With DFT-PBE, we obtain for AgLiTaNbO<sub>6</sub> (space group R3, rhombohedral) (+2% uniaxial strain along [0001]) a mean atomic volume of 12.1 Å³ per atom.
Calculations on Li<sub>2</sub>Mn<sub>3</sub>SbO<sub>8</sub> (space group C2/m, monoclinic) with vdW-DF yield a mean atomic volume of 11.7 Å³ per atom.
With DFT (LDA), we obtain for CuZnS<sub>2</sub> (space group P-4m2, tetragonal) a mean atomic volume of 17.5 Å³ per atom.
Calculations on InGa<sub>3</sub>N<sub>4</sub> (space group P3m1, trigonal) (-1% uniaxial strain along [0001]) with PBE+D4 yield a mean atomic volume of 12.4 Å³ per atom.
With PBEsol+D3, we obtain for In<sub>4</sub>TeSe<sub>2</sub>S (space group P3m1, trigonal) a mean atomic volume of 29.3 Å³ per atom.
With GFN1-xTB (tight binding), we obtain for InGaAl2P4 (space group Cm) a mean atomic volume of 22.7 Å³ per atom.
With optB88-vdW, we obtain for KAlMo<sub>2</sub>O<sub>8</sub> (potassium aluminium molybdate) (space group P-3m1, trigonal) (at 3 GPa) a mean atomic volume of 14.8 Å³ per atom.
Calculations on IrNiGe<sub>2</sub> (space group Pmn2<sub>1</sub>, orthorhombic) (+0.5% biaxial strain in the (001) plane) with PET-OMat-S (machine-learned potential) yield a mean atomic volume of 15.1 Å³ per atom.
With DFT-PBE, we obtain for TaW<sub>3</sub>Si<sub>8</sub> (space group Pmmm, orthorhombic) (+3% biaxial strain in the (001) plane) a mean atomic volume of 14.6 Å³ per atom.
With PET-MAD-S 1.6 (machine-learned potential), we obtain for In<sub>4</sub>AsSb<sub>3</sub> (space group Cm, monoclinic) a mean atomic volume of 33.2 Å³ per atom.
With Stillinger-Weber (force field), we obtain for ZnCdSeTe (space group Pmm2, orthorhombic) (-1% uniaxial strain along [010]) a mean atomic volume of 27.9 Å³ per atom.
With DFT-PBEsol, we obtain for monoclinic potassium chlorostannate (+0.8% biaxial strain in the (010) plane) a mean atomic volume of 28.2 Å³ per atom. Experimentally, unstrained K2SnCl6 (P4/mnc) has a volume of 27.61 Å³/atom (diffraction).
With DFT (r2SCAN), we obtain for wurtzite indium monobismuthide a mean atomic volume of 38.6 Å³ per atom. Experiment gives InBi (P4/nmm) a volume of 29.88 Å³/atom (diffraction).
With DFT-PBEsol, we obtain for ZrSiC<sub>2</sub> (space group P6<sub>3</sub>mc, hexagonal) a mean atomic volume of 13.2 Å³ per atom.
With r²SCAN+rVV10, we obtain for Al<sub>3</sub>PAs<sub>2</sub> (space group I-4m2, tetragonal) a mean atomic volume of 21.9 Å³ per atom.
With EAM (force field), we obtain for MgAl (space group R-3m, rhombohedral) (+0.5% uniaxial strain along [1-100]) a mean atomic volume of 19.3 Å³ per atom.